| crystal | space group | case | method | result | experiment |
|---|---|---|---|---|---|
| TaO2Cl2 | P-1, No. 2 | - | r²SCAN+rVV10 | volume 20.1 Å³/atom | - |
| AgInS2 | R-3m | - | r²SCANh | computed band gap 1.01 eV | AgInS2 (chalcopyrite, I-42d): band gap 1.87 eV (300 K) |
| MgTe | P42/mnm, No. 136 | - | DFT (PBE) | density 3.50 g/cm³; energy above competing phases 27 meV/atom; cohesive energy 2.81 eV/atom | MgTe (phase not stated): cohesive energy 571 kJ/mol (heats of formation); MgTe (wurtzite, P63mc): density 3.85 g/cm³ |
| Cs2BaBr4 | I-42d | - | r2SCAN meta-GGA | volume 39.8 Å³/atom | - |
| cubic CsPbBr3 | Pm-3m, No. 221 | - | DD-RSH-CAM with spin-orbit coupling | computed band gap 1.53 eV | - |
| MnCl2 | Pnnm | transition: Néel | r²SCAN+U+rVV10 fit to orders | mean-field Néel temperature by the fit to orders 137 K; Curie-Weiss temperature by the fit to orders -127 K; magnon bandwidth by the fit to orders 16 meV; magnon speed by the fit to orders 6.0 km/s | MnCl2 (trigonal, R-3m): Curie-Weiss temperature -3.3 K |
| LiNbI2Br4 | P1, No. 1 | - | HSEsol | volume 32.2 Å³/atom | - |
| TiVSn | P-3m1, No. 164 | - | r2SCAN meta-GGA | energy of formation -0.27 eV/atom | - |
| Gd3Zr2B10 | P6/mmm, No. 191 | - | DFT (PBE) | largest atomic moment 6.93 μB; magnetisation 0.00 T; size of the spin polarisation at Fermi level 0.0 %; lead of parallel spins over the best other order -9 meV per magnetic atom | - |
| layered perovskite Sr2TiO4 | - | - | G0W0@r²SCAN, before the exciton | computed band gap by G0W0, before the exciton 4.01 eV | - |
| BiPoF | P3m1, No. 156 | - | r²SCAN+rVV10 | computed excess of a free layer's least direct gap over its band gap 0.00 eV; depth of a free layer's highest filled level below the vacuum's 5.29 eV; step in the vacuum level across a free layer 0.44 eV; computed excess of a free layer's band gap over the crystal's 0.83 eV; net moment of a free layer 0 μB per nm² | - |
| RbLaF4 | Pnma, No. 62 | - | r2SCAN meta-GGA | volume 16.8 Å³/atom | volume 16.84 Å³/atom (295 K, diffraction) |
| NaHSO4 | Cc, No. 9 | - | evGW0 from r²SCAN | least direct gap by evGW0 10.40 eV | - |
| zinc-blende MgSe | F-43m | - | r²SCAN+rVV10 | density 3.30 g/cm³; energy above competing phases 19 meV/atom; cohesive energy 3.71 eV/atom | MgSe (cubic): density 4.2 g/cm³; MgSe (phase not stated): cohesive energy 662 kJ/mol (heats of formation) |
| PbHfF6 | P-6, No. 174 | - | HSE06 hybrid DFT | computed least direct gap 6.18 eV | - |
| U3Rh3Ga8 | Imm2, No. 44 | - | r2SCAN meta-GGA | largest atomic moment 2.26 μB; magnetisation 0.00 T; size of the spin polarisation at Fermi level 0.0 %; lead of parallel spins over the best other order -17 meV per magnetic atom | - |